## zinc manganese oxide Zn$_{6}$MnO$_{8}$ (Fm$\bar{3}$m, #225)
r2SCAN results
net moment: 0.20 μB per atom

## lanthanum yttrium aluminum oxide LaYAl$_{2}$O$_{6}$ (R32, #155)
PBEsol results
remark: doubtful
hole mass (harmonic mean over directions): 0.972 m_e

## Ga-Ag-Sn compound Ga$_{3}$AgSn (R3m, #160)
PET-OMat-S (machine-learned potential) results
remark: doubtful: it relaxed to a cell whose proportions differ from the given one's by over 8%
shear modulus (Hill average): 8.61 GPa
Young's modulus (Hill average): 24.41 GPa
Poisson's ratio (Hill average): 0.417
longitudinal speed of sound in a polycrystal: 2.948 km/s
transverse speed of sound in a polycrystal: 1.109 km/s
elastic Debye temperature: 136.5 K

## W2Se3O, sheet
PBE results
remark: doubtful
electron affinity: 3.23 eV

## InB3P2Sb2 (R3m)
r2SCAN results
remark: doubtful: the gap is so narrow that the bands may be inverted
hole mass (harmonic mean over directions): 0.227 m_e

## MnGeO$_{4}$ (Cmmm, #65)
LAK results
remark: not the ground state; doubtful: it includes the strain energy of another functional's geometry
energy of formation: -2.00 eV per atom

## wurtzite ZnSe, (0001) plane strained biaxially by -1.5%
PBE results
mean electron mass: 0.10 electron masses
measured: unstrained ZnSe (F-43m): electron mass 0.14 m_e (298 K)

## SnC (Fm-3m)
PBE results
volume: 13.8 Å³ per atom

## Al3AsSb2 (P3m1), -1% biaxial strain in the (10-10) plane
revTPSS results
calculated smallest direct gap: 0.582 eV

## manganese nickel antimonide MnNi$_{2}$Sb (P6$_{3}$/mmc, #194)
LDA results
net moment: 0.98 μB per atom
measured: MnNi2Sb (Fm-3m): saturation moment per atom 0.925 μB (low-temperature magnetization)

## SnSi$_{6}$Ge$_{7}$ (R3, #146), (0001) plane strained biaxially by +1.6%
PBEsol results
energy relative to the unstrained cell: 6.075 meV/atom
mean in-plane stress, positive in tension: 2.713 GPa

## titanium tantalum silicide TiTa$_{2}$Si$_{6}$ (C222, #21)
PBEsol results
volume: 14.2 Å³ per atom

## SnSiO$_{4}$ (P2, #3), (100) plane strained biaxially by -2.4%
PBEsol results
energy relative to the unstrained cell: 3.287 meV/atom
mean in-plane stress, positive in tension: -1.254 GPa

## Co-Cu-Al compound CoCu$_{3}$Al$_{3}$ (R3m, #160), (0001) plane strained biaxially by +2.4%
PBEsol results
volume: 13.1 Å³ per atom

## thallium aluminum telluride TlAlTe$_{2}$ (I4/mcm, #140)
PBEsol results
energy of formation: -0.41 eV per atom

## Co-Cu-Al compound CoCuAl$_{2}$ (P4/mmm, #123)
PBEsol results
remark: doubtful: it includes the strain energy of another functional's geometry
energy of formation: -0.42 eV per atom